Computed values

Ta2WMo6 (C2/m) / MACE-MPA-0 (machine-learned potential) / B_0 320 GPa
ZnHgCd4S6 (P3m1, #156) / GGA-PBEsol / mean atomic volume 23.9 Å^3/atom
CO2 (Pbcn, #60) / vdW-DF2 / mean atomic volume 13.8 Å^3/atom; vs measured: CO2 (Pa-3): volume 14.82 Å³/atom (150 K, diffraction)
Ga3B3As4Bi2 (P3m1), +4.5% uniaxial strain along [11-20], other dimensions held / r²SCAN / E(ε) − E(0) 18.24 meV per atom / uniaxial normal stress (compression negative) 6.095 GPa
NpIr2Si2 (P4/nmm), +1.5% uniaxial strain along [001] / r²SCAN (remark: not the ground state) / mean atomic volume 16.8 Å^3/atom
TaAs (P-62m) / r²SCAN / density ρ 10.65 g/cm3 / nearest-neighbor distance averaged over all atoms 2.523 Å / length of lattice vector a 6.472 Å / cell length c 3.299 Å / mean distance between the arsenic site and the 5 closest atoms 2.580 Å
Co3Ir3W2 (P-6m2, #187) / mBEEF / magnetization M 0.44 μB/atom
CH3Cl (Cmc2_1, #36) / HSE06+D3 / mean atomic volume 12.2 Å^3/atom